DFT results

According to DFT-r2SCAN, ZnIr4KP4 (I-4m2) has a net magnetic moment μ of 0.00 μB/atom. At the the filling of voids (a learned potential's choice of filling) level, FeMgF6 (P-1) (element: Li) shows a lithium uptake in atoms per formula unit of 1. At the optB86b-vdW level, RbCuSe (P63/mmc) shows a calculated density of 4.86 g/cm³ and an E_compound − E_competing phases of 10 meV/atom. According to DFT-r2SCAN, RuRbO3 (Pm-3m) has a net magnetic moment μ of 0.00 μB/atom. According to G0W0@r²SCAN, HgLiCl3 (I-4m2) (start: r²SCAN) has a lowest direct QP gap from one-shot GW starting from r2SCAN of 4.93 eV and an energy difference between the lowest direct and fundamental quasiparticle gaps (G₀W₀, r²SCAN starting point) of 0.99 eV. At the DFT-r2SCAN level, disodium hexatitanate (Na2Ti6O13) (C2/m) shows a formation enthalpy of -3.16 eV/atom. As measured, Na2Ti6O13 (C2/m) has a formation enthalpy of -6320 kJ/mol (powder, 298.15 K, hydrofluoric acid solution calorimetry). At the DFT-r2SCAN level, SrNiSi (P213) shows a formation enthalpy of -0.55 eV/atom. At the DFT-r2SCAN level, CsMgPO4 (P-3) shows a net magnetic moment μ of 0.00 μB/atom. At the r²SCAN+U level, CsMnCrI6 (C2) shows a max. atomic moment of 4.54 μ_B, a magnetization of 0.25 T and a magnetic energy difference ΔE = E_other − EFM (lowest-energy other order) of 31 meV per magnetic atom. According to DFT-HSE06, Cs2Mn2CrSe4 (Ibam) has a volume per atom of 31.0 A^3/atom. At the DFT-r2SCAN level, K2CoMnS4 (C2) shows a net magnetic moment μ of 0.00 μB/atom. According to DFT-HSE06, NaCsSe (P4/nmm) has a formation enthalpy of -1.21 eV/atom. At the r²SCAN+rVV10 level, ordered Zr0.5Ti0.5O2 (Pnnm) shows a calculated density of 4.40 g/cm³ and a cohesive energy (E_coh) of 7.25 eV/atom. Measurements on Zr0.5Ti0.5O2 (orthorhombic, Pbcn) find a density of 5.15 g/cm³ (theoretical density from unit cell). According to DFT-r2SCAN, ZnLi2GeS4 (I-4) has a clamped-ion permittivity ε∞ computed with the r2SCAN functional of 4.62. At the DFT-r2SCAN level, Fe2NaRb2S4 (C2/m) shows a calculated density of 3.05 g/cm³ and a cohesive energy (E_coh) of 3.72 eV/atom. According to DFT-r2SCAN, MgAl2GeO6 (P-1) has a bulk modulus K of 223 GPa. At the DFT-PBE level, LuSmO3 (Cmcm) shows a volume per atom of 13.8 A^3/atom. According to r²SCAN+U, RbMnF6 (P-1) has a volume per atom of 14.8 A^3/atom. According to DFT-r2SCAN, SnNiF6 (R-3) has a calculated density of 4.70 g/cm³, an E_compound − E_competing phases of -69 meV/atom and a cohesive energy (E_coh) of 4.20 eV/atom. At the DFT-PBEsol level, L21 MnNi2Sb (remark: the magnetic order is undecided) shows a net magnetic moment μ of 0.97 μB/atom. In the lab, it shows a saturation moment per atom of 0.8175 μB (low-temperature magnetization). At the DFT-HSE06 level, Pb2SiO3(TeO3) (Pmc21) shows a calculated band-gap energy of 4.12 eV. At the DFT-r2SCAN level, NdBO3 (R-3c) shows a calculated density of 5.07 g/cm³ and an E_compound − E_competing phases of 60 meV/atom. According to r²SCAN+U+rVV10, Mn2GeO5 (C2/c) has a calculated band-gap energy of 1.08 eV. At the PBEsol, at 300 K with vibrations level, calcite-type ScBO3 (R-3c) shows an atomic volume at room temperature with phonon contributions (PBEsol) of 10.03 A^3/atom. In experiments on ScBO3 (R-3c), the volume is 9.93 Å³/atom (diffraction).